DFT-PBEsol run on Al6As4PSb [C222, No. 21] finished: Vickers hardness HV from an empirical formula = 5.749 GPa, speed of sound (longitudinal, polycrystalline) = 5.784 km s⁻¹, transverse acoustic velocity vT in polycrystalline form = 3.240 km s⁻¹, elastic Debye temperature θD = 375.2 K
DFT-r2SCAN run on fluorite-type lanthanum dihydride, (110) surface plane, slab thickness = 4.0 Å finished: workfunction = 1.9 eV
RPBE+D3 run on AlLiSi [P4/nmm, No. 129], (001) surface plane, slab thickness = 13.2 Å finished: electronic density of states near the Fermi level (within about 0.2 eV) = 0.175 states/eV per atom
MS2 run on CsCl-type iron rhodium finished: net magnetization = 2.2 μ_B/atom; vs experiment: saturation moment per atom = 1.85 μB (CsCl-type, polycrystal, 52.0 at.% Rh; high-temperature ferromagnetic phase, extrapolated to 0 K, magnetization)
rev-vdW-DF2 run on rhombohedral graphite (carbon), 2D slab, 3L (remark: doubtful) finished: workfunction = 4.5 eV; vs experiment: C (P63/mmc): work function = 4.8 eV (film, 7 layers, Kelvin probe force microscopy in ultra-high vacuum)
DFT-r2SCAN run on CSi7 [P-4m2, No. 115], neutral missing Si atom (VSi) (site 2 of 4), periodic cell with 32 atoms (remark: doubtful) finished: electronic density of states near the Fermi level (within about 0.4 eV) = 0.137 states/eV per atom
DFT (LDA) run on CaHfAg2Sn4 [P4/mmm], neutral Ca-on-Sn antisite, 32-atom cell, from the pure elements (remark: doubtful: it includes the strain energy of another functional's geometry) finished: formation enthalpy = -0.6 eV
DFT-r2SCAN run on AlB2N3 [I-4m2] finished: hole effective mass mh* harmonically averaged over directions = 0.757 m₀
DFT-PBE run on AlAsGa2Sb2 [Imm2, No. 44], (010) surface plane, slab thickness = 6.4 Å finished: IP = 4.7 eV
DFT-PBEsol run on TaNb3Ru4 [Cmmm] finished: softest optical mode frequency at q = 0 (negative if unstable) = 47.16 cm^-1
DFT-PBEsol run on Ru2FeSn [Fm-3m], (110) surface, 6.5 Å film finished: workfunction = 4.7 eV
DFT-r2SCAN run on ordered TaGa0.5Al0.5 [Pmmm, No. 47], (110) surface plane, slab thickness = 11.6 Å finished: workfunction = 4.7 eV
PET-OMat-S (machine-learned potential) run on LiP5 [Pna21, No. 33], Si-for-P substitution (SiP) (site 5 of 5), 1/20 substitution finished: substitution energy E_sub = 1.3 eV
DFT-HSE06 run on 3R-molybdenum ditelluride finished: theoretical largest energy gap near the Fermi level = 1.185 eV, theoretical HOMO-LUMO gap = 1.185 eV; vs experiment: MoTe2 (2H, P63/mmc): band gap = 0.88 eV (300 K, infrared measurement at ambient conditions)
DFT-PBEsol run on Ba3N [P63/mcm], Sr substituting for Ba, 1 in 18 finished: unit-cell edge length a = 7.515 Å, cell parameter along the c axis = 6.906 Å, ⟨d⟩ from the doped site to its 2 NNs = 2.574 Å, relative change in volume per atom = -0.985 %
DFT-r2SCAN run on RbNiCl3 [P63/mmc] finished: unit-cell edge length a = 6.970 Å, cell parameter along the c axis = 5.884 Å; vs experiment: a = 6.95, c = 5.9 Å (298 K)
EAM (force field) run on FeNi3 [I4/mmm, No. 139], (100) surface plane, slab thickness = 7.1 Å finished: surface energy σ = 1.8 J m⁻²
DFT-PBEsol run on ordered Mg0.8Cd0.2O [Immm, No. 71] finished: hole effective mass mh* harmonically averaged over directions = 1.803 m₀
GFN1-xTB (tight binding) run on ordered Sn0.25Si0.625Ge0.125 [P3m1, No. 156] finished: atomic volume = 25 Å³ per atom
DFT-PBE run on CdHf4Pt, (100)-oriented film, ~12 Å thick ({001} of the parent tetragonal lattice), outermost Hf replaced by Zr finished: avg. NN distance rNN = 2.877 Å, thickness d from the bottommost to the topmost atom = 9.476 Å, separation between a replacement atom and the closest atom in the rest of the thin film = 2.946 Å
DFT-PBE run on ordered Hf0.5Ti0.5C [R-3m, No. 166], (10-10) surface plane, slab thickness = 5.5 Å finished: surface energy σ = 3.8 J m⁻²
DFT-PBEsol run on tetragonal WSi2 [I4/mmm], (001) surface, 11.7 Å film finished: surface energy σ = 2.8 J m⁻²
HSE06@PBE run on wurtzite ZnO [P63mc], (10-10) surface, 8.5 Å film finished: theoretical band-gap energy = 2.6 eV; vs experiment: bulk ZnO (wurtzite, P63mc): band gap = 3.4 eV (300 K)
PET-OMat-S (machine-learned potential) run on GeSb2Te4 (GST124) [R3m, No. 160], neutral missing Sb atom (VSb) (site 2 of 2), 28-site supercell, all Δμ = 0 relative to the elemental phases (remark: doubtful: it includes the strain energy of another functional's geometry) finished: formation enthalpy = 0.4 eV